First-principles data

ordered CuCl0.25I0.75 in Cm, #8, under 1 GPa pressure | PET-OMat-S+D3(BJ) (machine-learned potential) | volume: 24.0 Å³ per atom
PbSiC2 in P3m1, #156, -1% biaxial strain parallel to (10-10) | PW91 | volume: 14.4 Å³ per atom
MnFe2Ni3 in Pmmm, #47, -1.5% biaxial strain parallel to (100) | PBEsol | volume: 10.4 Å³ per atom
CdHgTe2 in R3m, -0.5% uniaxial strain along [1-100] | PBEsol | volume: 34.4 Å³ per atom
CuVAsO6 in Cc | SevenNet-l3i5 (machine-learned potential) | volume: 13.6 Å³ per atom
Co2Pd3Ni3Ge8 in Pm, #6, +1.6% biaxial strain parallel to (100) | PBE | volume: 14.9 Å³ per atom
wurtzite Si0.5Ge0.5 | GFN1-xTB (tight binding) | volume: 23.2 Å³ per atom
Pb2ZrTiO6 in Pmm2, #25, +2% biaxial strain parallel to (010) | PBE | volume: 14.7 Å³ per atom
rock-salt PbS | PBEsol | volume: 25.6 Å³ per atom [expt.: volume 26.06 Å³/atom (250 K, diffraction)]
Si5C3Ge2 in I-4m2, #119, -1.5% biaxial strain parallel to (001) | SevenNet-0 (machine-learned potential) (remark: doubtful: it relaxed to a cell whose proportions differ from the given one's by over 8%) | volume: 13.8 Å³ per atom
Hg2SSe in R3m | LDA (remark: doubtful) | volume: 26.5 Å³ per atom
ZrCl4 in P2/c, #13, -3% uniaxial strain parallel to [100] | optB88-vdW | volume: 25.6 Å³ per atom [expt.: unstrained ZrCl4 (P2/c): volume 27.82 Å³/atom (diffraction)]
YV3B4O12 in R32, #155 | PBE+U | volume: 10.4 Å³ per atom
Cu in Fm-3m | PBE | volume: 11.8 Å³ per atom [expt.: volume 11.79 Å³/atom (293 K, diffraction)]
InGa3Se2S2 in P3m1, #156 | PET-OMat-S+D3(BJ) (machine-learned potential) | volume: 24.2 Å³ per atom
rutile SnO2 in P4_2/mnm, #136, +0.75% uniaxial strain parallel to [001] | CHGNet 0.3.0+D3(BJ) (machine-learned potential) | volume: 12.4 Å³ per atom [expt.: unstrained SnO2 (P42/mnm): volume 11.97 Å³/atom (diffraction)]